- V9GaGeSi (Pmm2): PBE a-axis lattice constant 4.742 angstrom, lattice constant b 4.757 angstrom, unit-cell edge length c 14.28 angstrom
- LaGd3O6 (Pm): PBE a-axis lattice constant 6.012 angstrom, lattice constant b 3.781 angstrom, unit-cell edge length c 6.605 angstrom, density ρ 7.815 g/cc, average nearest-neighbour interatomic distance 2.320 angstrom, interaxial angle β in the conventional cell 90.32 degrees
- ordered Ti0.5Hf0.5O2 (Cmmm), +1.6% biaxial strain in the (001) plane: PBEsol a-axis lattice constant 6.728 angstrom, lattice constant b 6.783 angstrom, unit-cell edge length c 3.062 angstrom, density ρ 6.901 g/cc, average nearest-neighbour interatomic distance 1.999 angstrom, minimum first-shell distance around O 1.986 angstrom; vs observed: unstrained Ti0.5Hf0.5O2 (Pbcn): density 7.21 g/cm³
- CuGaS4Zn2 (I-42m), -0.75% uniaxial strain along [001]: PBEsol a-axis lattice constant 5.339 angstrom, unit-cell edge length c 10.51 angstrom, density ρ 4.348 g/cc, average nearest-neighbour interatomic distance 2.288 angstrom, minimum first-shell distance around Ga 2.288 angstrom, distance from gallium to the furthest atom in its first coordination sphere 2.288 angstrom; vs observed: unstrained CuGaS4Zn2 (I-42m): a = 5.363, c = 10.587 Å (299 K, diffraction)
- Co3Ni3Pt2 (P4mm): PBEsol a-axis lattice constant 3.599 angstrom, unit-cell edge length c 7.214 angstrom, density ρ 13.20 g/cc, average nearest-neighbour interatomic distance 2.533 angstrom
- Fe6O7Rb2 (Pnnm): PBE+U a-axis lattice constant 10.87 angstrom, lattice constant b 10.90 angstrom, unit-cell edge length c 3.703 angstrom
- cubic perovskite CaHfO3 (Pm-3m), at 6 GPa: PBE a-axis lattice constant 4.075 angstrom, density ρ 6.543 g/cc, average nearest-neighbour interatomic distance 2.206 angstrom, minimum first-shell distance around Ca 2.881 angstrom, distance from calcium to the furthest atom in its first coordination sphere 2.881 angstrom, volumetric strain -3.308 %
- GaO3Sc (Cm): r²SCAN a-axis lattice constant 11.83 angstrom, lattice constant b 3.094 angstrom, unit-cell edge length c 6.409 angstrom, density ρ 4.809 g/cc, average nearest-neighbour interatomic distance 1.940 angstrom, interaxial angle β in the conventional cell 106.7 degrees
- cubic perovskite cesium tin bromide: PBE a-axis lattice constant 5.910 angstrom, density ρ 3.951 g/cc, average nearest-neighbour interatomic distance 3.200 angstrom; vs observed: a = 5.803 Å (cubic perovskite, 300 K, powder XRD)
- AgB2CoGd (I-4m2), at 8 GPa: PBEsol a-axis lattice constant 3.651 angstrom, unit-cell edge length c 8.989 angstrom, density ρ 9.581 g/cc, average nearest-neighbour interatomic distance 2.158 angstrom, minimum first-shell distance around Ag 2.284 angstrom, distance from silver to the furthest atom in its first coordination sphere 2.284 angstrom
- C2Rh6ScTe2 (Pm): PBEsol a-axis lattice constant 7.253 angstrom, lattice constant b 3.588 angstrom, unit-cell edge length c 7.257 angstrom, density ρ 9.431 g/cc, average nearest-neighbour interatomic distance 2.152 angstrom, interaxial angle β in the conventional cell 118.6 degrees
- Lu2O6ScY (R32): PBEsol a-axis lattice constant 5.681 angstrom, unit-cell edge length c 14.18 angstrom, density ρ 7.287 g/cc, average nearest-neighbour interatomic distance 2.076 angstrom
- CoPdNiSi6 (Imm2), -1.6% uniaxial strain along [010]: r²SCAN a-axis lattice constant 3.851 angstrom, lattice constant b 5.495 angstrom, unit-cell edge length c 11.57 angstrom, density ρ 5.325 g/cc, average nearest-neighbour interatomic distance 2.324 angstrom, minimum first-shell distance around Ni 2.333 angstrom
- Pb2ZrTiO6 (PZT 50/50) (Fm-3m), at 7.5 GPa: r²SCAN a-axis lattice constant 7.991 angstrom, density ρ 8.454 g/cc, average nearest-neighbour interatomic distance 2.127 angstrom, minimum first-shell distance around Pb 2.826 angstrom, distance from lead to the furthest atom in its first coordination sphere 2.826 angstrom, volumetric strain -3.736 %
- TiRuO4 (P21/c), at 10 GPa: PBEsol a-axis lattice constant 4.785 angstrom, lattice constant b 4.777 angstrom, unit-cell edge length c 4.819 angstrom, density ρ 6.420 g/cc, average nearest-neighbour interatomic distance 1.945 angstrom, minimum first-shell distance around Ti 1.945 angstrom
- ordered Zr0.5Ti0.5Si2 (F222), -0.8% uniaxial strain along [010]: PBE a-axis lattice constant 4.977 angstrom, lattice constant b 8.444 angstrom, unit-cell edge length c 8.798 angstrom, density ρ 4.517 g/cc, average nearest-neighbour interatomic distance 2.607 angstrom, minimum first-shell distance around Ti 2.639 angstrom
- Pt3Zn3Sn2 (Pmm2), -2% uniaxial strain along [100]: r²SCAN a-axis lattice constant 4.711 angstrom, lattice constant b 6.090 angstrom, unit-cell edge length c 4.643 angstrom, density ρ 12.70 g/cc, average nearest-neighbour interatomic distance 2.656 angstrom, minimum first-shell distance around Sn 2.677 angstrom
- CMoSZr (P-6m2): PBEsol a-axis lattice constant 3.348 angstrom, unit-cell edge length c 22.90 angstrom, density ρ 6.909 g/cc, average nearest-neighbour interatomic distance 2.320 angstrom, minimum first-shell distance around C 2.141 angstrom, distance from carbon to the furthest atom in its first coordination sphere 2.302 angstrom
- AsCrPr2Sb (P6_3/mmc): PBE a-axis lattice constant 4.482 angstrom, unit-cell edge length c 15.44 angstrom
- In5PAs2Sb2 (R3m), -1.5% biaxial strain in the (0001) plane: PBE a-axis lattice constant 4.403 angstrom, unit-cell edge length c 55.35 angstrom, density ρ 5.352 g/cc, average nearest-neighbour interatomic distance 2.677 angstrom, minimum first-shell distance around As 2.666 angstrom, distance from arsenic to the furthest atom in its first coordination sphere 2.691 angstrom
- Ti4Co7Ge6 (Im-3m), +1% uniaxial strain along [111]: PBEsol a-axis lattice constant 7.571 angstrom, density ρ 7.957 g/cc, average nearest-neighbour interatomic distance 2.431 angstrom, minimum first-shell distance around Ti 2.664 angstrom, distance from titanium to the furthest atom in its first coordination sphere 2.738 angstrom, average lateral strain -0.230 %
- Pt3NiGeSi3 (Pm): PBE a-axis lattice constant 5.544 angstrom, lattice constant b 3.592 angstrom, unit-cell edge length c 6.036 angstrom, density ρ 11.06 g/cc, average nearest-neighbour interatomic distance 2.397 angstrom, interaxial angle β in the conventional cell 90.14 degrees
- CoCuAl2 (Cmme), -1.5% biaxial strain in the (001) plane: PBE a-axis lattice constant 4.945 angstrom, lattice constant b 7.788 angstrom, unit-cell edge length c 5.079 angstrom, density ρ 5.991 g/cc, average nearest-neighbour interatomic distance 2.476 angstrom, minimum first-shell distance around Co 2.475 angstrom
- Pb4SSeTe2 (Pmm2), -0.8% biaxial strain in the (010) plane: r²SCAN a-axis lattice constant 4.404 angstrom, lattice constant b 6.369 angstrom, unit-cell edge length c 8.845 angstrom, density ρ 7.999 g/cc, average nearest-neighbour interatomic distance 3.058 angstrom, minimum first-shell distance around Se 3.031 angstrom
- WMoS2Se2 (P3m1), +1% biaxial strain in the (0001) plane: PBE+D3(BJ) a-axis lattice constant 3.243 angstrom, unit-cell edge length c 12.35 angstrom, density ρ 7.410 g/cc, average nearest-neighbour interatomic distance 2.454 angstrom, minimum first-shell distance around S 2.411 angstrom, distance from sulfur to the furthest atom in its first coordination sphere 2.418 angstrom
- Ag2PdO2 (Immm), at 4 GPa: PBE a-axis lattice constant 3.001 angstrom, lattice constant b 4.555 angstrom, unit-cell edge length c 9.942 angstrom, density ρ 8.653 g/cc, average nearest-neighbour interatomic distance 2.143 angstrom, minimum first-shell distance around Pd 2.053 angstrom; vs observed: Ag2PdO2 (Immm): a = 3.008 Å (X-ray powder diffraction, on the paper's own axes)
- antiperovskite OPbSr3: PBEsol a-axis lattice constant 5.116 angstrom, density ρ 6.026 g/cc, average nearest-neighbour interatomic distance 2.770 angstrom; vs observed: a = 5.15 Å (diffraction)
- GeSi5W3 (Cm): PBE a-axis lattice constant 8.576 angstrom, lattice constant b 3.253 angstrom, unit-cell edge length c 9.757 angstrom, density ρ 10.08 g/cc, average nearest-neighbour interatomic distance 2.618 angstrom, interaxial angle β in the conventional cell 112.3 degrees
- thortveitite-type Mg2As2O7 (C2/m), +3% biaxial strain in the (010) plane: PBE a-axis lattice constant 6.847 angstrom, lattice constant b 8.425 angstrom, unit-cell edge length c 4.974 angstrom, density ρ 3.696 g/cc, average nearest-neighbour interatomic distance 1.775 angstrom, minimum first-shell distance around O 1.697 angstrom; vs observed: Mg2As2O7 (C2/m): a = 6.567, b = 8.524, c = 4.739 Å (X-ray diffraction, on the paper's own axes); unstrained Mg2As2O7 (thortveitite type, C2/m): density 4.004 g/cm³ (X-ray density)
- CoNiSnSi (P4mm), -1% biaxial strain in the (001) plane: LDA a-axis lattice constant 3.174 angstrom, unit-cell edge length c 5.223 angstrom, density ρ 8.345 g/cc, average nearest-neighbour interatomic distance 2.325 angstrom, minimum first-shell distance around Sn 2.510 angstrom, distance from tin to the furthest atom in its first coordination sphere 3.174 angstrom
- rock salt potassium bromide (Fm-3m): r²SCAN a-axis lattice constant 6.608 angstrom, density ρ 2.739 g/cc, average nearest-neighbour interatomic distance 3.304 angstrom, minimum first-shell distance around Br 3.304 angstrom, distance from bromine to the furthest atom in its first coordination sphere 3.304 angstrom; vs observed: a = 6.58 Å (rock-salt, powder X-ray diffraction), density 2.75 g/cm³ (NaCl type, 293 K, X-ray)
- orthorhombic nickel germanide (Pnma): PBE a-axis lattice constant 5.401 angstrom, lattice constant b 3.478 angstrom, unit-cell edge length c 5.849 angstrom, density ρ 7.938 g/cc, average nearest-neighbour interatomic distance 2.355 angstrom, minimum first-shell distance around Ni 2.355 angstrom; vs observed: a = 5.381, b = 3.428, c = 5.811 Å (on the paper's own axes)